First-principles data

| crystal | symmetry | case | functional | remark | result | lab value |
|---|---|---|---|---|---|---|
| Sn2GeSe6 | C2/m | sheet, layer number N = 1 | PBE+D3(BJ) | - | energy of formation -0.2 eV/atom | - |
| Hf4Sn2SiGeO16 | Pmmm | - | DFT (PBE) | - | volume 12 Å³/atom | - |
| ordered Mg0.75Cd0.25S | R3m | with -1.5% equibiaxial strain applied parallel to (111) | DFT (PBEsol) | - | lattice constant a 7.929 Å; lattice constant c 9.990 Å | - |
| FeB-type HfSi(010) | - | film thickness 5.6 Å | DFT (PBEsol) | - | mean distance to the nearest neighbour 2.527 Å; distance between the film's outermost nuclei 3.981 Å; shortest distance between two atoms 2.417 Å | - |
| 3R-GaSe | - | sheet, layer number N = 1 | r2SCAN+D3(BJ) | - | energy of formation -0.6 eV/atom | - |
| PtCuAl3 | P3m1 | - | EAM (force field) | doubtful: it relaxed to a cell whose proportions differ from the given one's by over 8% | bulk modulus 87 GPa | - |
| TaSn2S5Se | Cm | sheet, thickness of 2 layers | PBE+D3(BJ) | - | mean distance to the nearest neighbour 2.494 Å; height between the outermost atoms 8.899 Å; mean spacing of the layers 5.849 Å | - |
| SnSi5 | P3m1 | (11-20) surface, 7.9 Å film, hydrogen-capped | hybrid DFT (HSE06) | - | electron affinity 3.3 eV | - |
| NbSiC2 | R3m | neutral Nb-on-Si antisite defect, 28-atom host supercell | DFT (PBE) | - | mean outward shift of the defect site's first shell of neighbours 0.143 Å; largest shift of a host atom 0.185 Å | - |
| ZrWN2 (zirconium tungsten nitride) | P-6m2 | - | DFT (r2SCAN) | doubtful: it includes the strain energy of another functional's geometry | energy of formation -0.9 eV/atom | - |
| Co(001) | Fd-3m | film thickness 7.6 Å | DFT (PBE) | - | work function 4.4 eV | Co (phase not stated): work function = 5 eV (clean surface in vacuum) |
| HfC | P63/mmc | (0001) surface, 4.6 Å film | WC | doubtful: it includes the strain energy of another functional's geometry | surface energy 1.8 J/m2 | HfC (phase not stated): mean surface energy = 2.13 J/m² (1723 K, multiphase equilibrium) |
| intermetallic IrCo3 | P-6m2 | neutral Co-site vacancy (next to 9 Co and 3 Ir), 36-atom host supercell | DFT (PBEsol) | - | mean outward shift of the defect site's first shell of neighbours -0.009 Å; largest shift of a host atom 0.040 Å | - |
| LiAgTa2O6 (lithium silver tantalum oxide) | R3 | W-on-Ta substitution (site 1 of 2), on 1 of 8 sublattice sites | DFT (PBEsol) | doubtful | net spin moment of the cell 0.333 μB; largest spin moment on one atom 0.158 μB | - |
| Sn5GeC6 | P31m | - | DFT (PBEsol) | - | density 6.734 g/cm³; mean distance to the nearest neighbour 2.091 Å; lattice constant a 6.058 Å; lattice constant c 5.727 Å; mean distance from Sn to its 4 nearest neighbours 2.176 Å; mean distance from Ge to its 4 nearest neighbours 1.998 Å | - |
| ordered In0.4Al0.6P(100) | Imm2 | film thickness 8.0 Å | DFT (PBEsol) | - | surface energy 0.8 J/m2 | - |
| MgGeN2 | R3m | neutral N interstitial, 28-atom cell | hybrid DFT (HSE06) | doubtful | calculated widest gap near the Fermi level 1.464 eV | MgGeN2 (Pna21): band gap = 4.28 eV (film, optical transmittance) |
| Mn3Co3AsP2 | P-62m | - | DFT (PBE) | - | net moment 1.0 μB/atom | - |
| CoFe | Cmmm | (010) surface, 8.1 Å film | EAM (force field) | - | surface energy 1.8 J/m2 | - |
| Ga2Al3Sb5 | Cm | Ge substituting for Sb (site 1 of 5), 1 in 15 | PBE+D3(BJ) | - | calculated widest gap near the Fermi level 0.572 eV; calculated gap between filled and empty levels 0.000 eV | - |
| Al2CTe | R3m | - | DFT (PBE) | - | volume 20 Å³/atom | - |
| rhombohedral perovskite LaGaO3(11-20) | - | film thickness 11.1 Å | DFT (PBEsol) | - | electron affinity 3.5 eV | - |
| LaO | Fm-3m | (110) surface, 9.0 Å film | DFT (PBE) | doubtful: it includes the strain energy of another functional's geometry | surface energy 1.2 J/m2 | - |
| GeSb2S2Te2 | R3m | Mg-on-Sb substitution (next to 3 S and 3 Te), on 1 of 8 sublattice sites | DFT-LDA | - | substitution energy -1.7 eV | - |
| ordered W0.4Mo0.6(100) | C2/m | film thickness 12.8 Å | DFT (PBE) | doubtful: it includes the strain energy of another functional's geometry | surface energy 3.1 J/m2 | - |
| Cu2SO4 | Fddd | sheet, thickness of 2 layers | rVV10 | - | mean electron mass 0.76 m_e | - |
| NbWS4 (niobium tungsten sulfide) | P-6m2 | - | optB88-vdW | - | density of states within about 0.4 eV of the Fermi level 0.366 states/eV per atom | - |
| H-LaBO3(010) | P2_1/m | film thickness 10.3 Å | HSE06+D3(BJ) | - | calculated smallest direct gap 5.507 eV | - |
| TiPtSe2Te2 | Pm | sheet, layer number N = 1 | r2SCAN+D3(BJ) | - | density of states within about 0.2 eV of the Fermi level 0.257 states/eV per atom | - |
| 3R-WS2 | R3m | - | HSE06@PBE | - | calculated band gap 1.4 eV | optical gap = 2.07 eV (3R) |
| rock-salt SnSe | Fm-3m | (001) surface, 17.8 Å film | hybrid DFT (HSE06) | - | ionization energy 4.1 eV | SnSe (orthorhombic (GeS-type, Pnma)): ionisation energy = 4.92 eV ((100) face, XPS secondary cut-off) |
| HfSnS2Se2 | Pm | sheet, thickness of 2 layers | PET-OMat-S+D3(BJ) (machine-learned potential) | - | cleavage energy 0.4 J/m2 | - |